GFN1-xTB (tight binding) gives In4GaP4As [Imm2] a bulk modulus of 67 GPa. PET-OMAD-S (machine-learned potential) gives WC-type NbN (at 7.5 GPa) a bulk modulus of 330 GPa. Measurements on NbN (hexagonal epsilon, P63/mmc) at ambient pressure find a bulk modulus of 373 GPa (ceramic, 300 K, ultrasonic measurements). DFT-PBEsol predicts that monoclinic Au4Sr3BaSb4 [C2/m, no. 12] has a bulk modulus of 53 GPa. DFT-PBEsol gives trigonal PbRbSbBr6 [P312, no. 149] a bulk modulus of 10 GPa. DFT-PBEsol predicts that monoclinic Al2Na2S3Se [C2, no. 5] has a bulk modulus of 34 GPa. DFT-r2SCAN predicts that monoclinic CuBTeSe [Cc, no. 9] has a bulk modulus of 85 GPa. DFT-HSE06 predicts that trigonal SnCd5S5Te [P3m1, no. 156] has a bulk modulus of 68 GPa. DFT-PBEsol gives orthorhombic AuPtIrZr [Pmmm, no. 47] a bulk modulus of 239 GPa.